Simulation summary

compound & symmetry & case & expt. & theory & remark & result \\
\hline
trigonal As1 Ga1 In2 Sb2 & P3m1 & - & - & DFT-PBE & - & elastic constant C44 21.09 GPa; isotropic Poisson ratio (VRH) 0.268; Vickers hardness (empirical model) 3.504 GPa; longitudinal sound velocity v_l (polycrystalline) 3.703 km s⁻¹; transverse sound velocity v_t of the polycrystalline aggregate 2.085 km s⁻¹; Debye characteristic temperature from elastic data 217.5 K \\
Ge2CTe6 & C222 & - & - & DFT-PBE & - & formation energy per atom 0.49 eV/atom \\
tetragonal Cr1 Hf4 Si1 & P4/mcc & - & - & DFT-PBE & - & net spin moment 0.00 μB per atom \\
3R-NbSe2 & R3m & -1.5% (0001) biaxial strain & - & GFN1-xTB (tight binding) & - & DOS within ~0.2 eV of E_F 1.438 states/eV per atom; mean Fermi velocity ⟨v_F⟩ 1.325 10⁵ m/s; strain-induced change in total energy 2.210 meV per atom; ⟨σ_∥⟩ (tension positive) -1.585 GPa \\
monoclinic O6 Si2 Sn1 Zn1 & C2/c & - & - & DFT-r2SCAN & doubtful & hole effective mass (harmonic mean over directions) 3.102 m_0 \\
Br2 Co1 & - & free-standing 2D crystal & - & DFT (LDA) & - & largest local magnetic moment (spin contribution) 2.274 Bohr magnetons \\
rhombohedral C2 Cr1 Mn1 O6 & R-3 & - & - & DFT-PBE & - & DOS within ~0.2 eV of E_F 0.340 states/eV per atom; spin polarization P close to the Fermi level -100 %; largest local magnetic moment (spin contribution) 4.458 Bohr magnetons \\
beta-AgI & P6_3mc & - & band gap = 2.8 eV & DFT-HSE06 & - & calculated bandgap energy 1.96 eV \\
monoclinic C1 N1 Nb1 Ta1 & Pm & +3% uniaxial deformation along [100], cell otherwise fixed & - & DFT-PBEsol & - & DOS within ~0.2 eV of E_F 0.600 states/eV per atom; strain-induced change in total energy 8.838 meV per atom; uniaxial stress σ (positive in tension) 7.329 GPa \\
rhombohedral ordered CdS0.5Se0.5 & R-3m & - & - & DFT-PBEsol & - & formation energy per atom -0.49 eV/atom \\
marcasite-type OsP2 & Pnnm & -0.8% uniaxial strain along [010] & unstrained OsP2 (Pnnm): optical gap = 1.2 eV (ceramic, 298 K, approximate, sintered sample, diffuse reflectance) & GW (G₀W₀@PBE) & - & calculated bandgap energy 0.94 eV \\
orthorhombic Au1 In1 Pd1 Pt1 & Pmm2 & +0.5% (001) biaxial strain & - & DFT-PBEsol & - & DOS within ~0.2 eV of E_F 0.294 states/eV per atom; mean Fermi velocity ⟨v_F⟩ 8.154 10⁵ m/s \\
cubic C1 N3 Ti4 & Pm-3m & under 2.5 GPa pressure & - & PET-MAD-S 1.6 (machine-learned potential) & without LO-TO splitting & ω_max(Γ) 578 1/cm \\
BaFeHfO4 & I4mm & - & - & DFT (LDA) & - & DOS within ~0.2 eV of E_F 0.320 states/eV per atom; spin polarization P close to the Fermi level -69.39 %; largest local magnetic moment (spin contribution) 2.224 Bohr magnetons \\
orthorhombic ordered Ta0.25Nb0.75P & Pmm2 & under biaxial strain of +2.4% in the (010) plane, other dimensions fixed & - & DFT-r2SCAN & - & ⟨σ_∥⟩ (tension positive) 9.609 GPa \\
orthorhombic Al2 Eu2 Ga1 Ge4 & Cmce & - & - & PBE+U & - & atomic volume 21.3 Å^3/atom \\
HfZrGeSiO8 & I-4 & +2.25% uniaxial strain along [100], other dimensions held & - & DFT-PBE & doubtful & m_e* 1.52 m_0 \\
CdHgI4 & P-4m2 & - & - & vdW-DF & without LO-TO splitting & ω_max(Γ) 158 1/cm \\
orthorhombic Au2 Br5 Cs2 F1 & Fmm2 & - & - & PBE+D3 & - & formation energy per atom -1.29 eV/atom \\
hexagonal close-packed Pd & - & - & - & DFT-PBE & without LO-TO splitting & ω_max(Γ) 206 1/cm \\
tetragonal O4 Sc1 Ta1 & P-4m2 & - & - & DFT (LDA) & - & hole effective mass (harmonic mean over directions) 1.157 m_0 \\
face-centered cubic Ir & - & - & shear modulus = 209.7 GPa, Young's modulus = 517 GPa (polycrystal, annealed), C11 = 580 GPa (single crystal, 300 K), C12 = 242 GPa (fcc, 298 K), C44 = 256 GPa (single crystal, 300 K), Poisson's ratio = 0.26 (fcc, 293 K) & GFN1-xTB (tight binding) & - & Voigt–Reuss–Hill shear modulus 108.5 GPa; E_VRH 277.8 GPa; elastic constant C11 348.3 GPa; elastic constant C12 141.7 GPa; elastic constant C44 112.1 GPa; isotropic Poisson ratio (VRH) 0.280 \\
rhombohedral Sb & - & -1% (0001) biaxial strain & - & SCAN & doubtful & DOS within ~0.2 eV of E_F 0.117 states/eV per atom \\
monoclinic Mg2 Mn1 Se3 & C2/m & -1% (100) biaxial strain & - & DFT (LDA) & - & largest local magnetic moment (spin contribution) 4.561 Bohr magnetons \\
SrBaDySbO6 & F-43m & - & - & DFT-PBE & - & net spin moment 0.50 μB per atom \\
trigonal Al3 B5 Sb8 & P3m1 & - & - & PBE+D3(BJ) & - & formation energy per atom 0.44 eV/atom \\
hexagonal Al2 Ta1 & P6_222 & under 12 GPa pressure & - & DFT-r2SCAN & - & DOS within ~0.2 eV of E_F 0.588 states/eV per atom \\
orthorhombic As2 Ga3 P1 & Cmc2_1 & - & - & DFT-r2SCAN & - & formation energy per atom -0.47 eV/atom \\
Bi1 Ge2 Sb3 Te8 & - & free-standing 2D crystal, biaxially strained in plane by +1.5% & - & DFT-r2SCAN & doubtful & electron affinity χ 4.39 eV \\
Se4 Sn1 Zr1 & - & free-standing 2D crystal & - & DFT-r2SCAN & - & work function 6.14 eV \\
rhombohedral B1 N2 Sc1 & R3m & at the lattice parameters of InBN2 & - & rSCAN & - & hole effective mass (harmonic mean over directions) 0.677 m_0 \\
HfZrTaN3 & P3m1 & - & - & DFT-PBEsol & - & DOS within ~0.2 eV of E_F 0.353 states/eV per atom \\